First-principles data

Within r2SCAN, hexagonal TeZn [P6422] (uniaxially strained by +0.75% along [0001]) is found to have a volume of 26 A^3/atom. In the lab, unstrained TeZn (F-43m) shows a volume of 28.22 Å³/atom (diffraction).

cubic Mg3NiO4 [Pm-3m] was studied in LDA, where its highest spin magnetic moment among all atomic sites equals 1.089 μB.

Within PET-MAD-S 1.6+D3(BJ) (machine-learned potential), rhombohedral Br6LuNa3 [R3] is found to have an E_f of -2.1 eV/atom.

Within HSE06, tetragonal AgCdSn2Sr [I-4m2] (remark: doubtful: it includes the strain energy of another functional's geometry) is found to have an E_f of -0.4 eV/atom.

Within LDA, Rb2LiInF6 [Fm-3m] (remark: without LO-TO splitting) is found to have an ω_max(Γ) of 515 cm^-1.

Within GFN1-xTB (tight binding), rhombohedral Ga4NP3 [R3m] is found to have a volume of 20 A^3/atom.

Within LDA, rhombohedral CHfNb [R3m] (in the TiNbC lattice) is found to have a density of electronic states g(E) within roughly 0.2 eV on either side of the Fermi level of 0.639 states/eV per atom and a ⟨v_F⟩ of 3.902 10⁵ m/s.

Within PBEsol, rhombohedral Mo3Nb2 [R-3m] is found to have a bulk modulus B_0 of 240 GPa.